How well do first-principles methods describe KAu2 Laves phase (P63/mmc)?

Volume. Calculations give 21.16 Å³/atom with LDA. Experiment gives 22.34 Å³/atom (diffraction).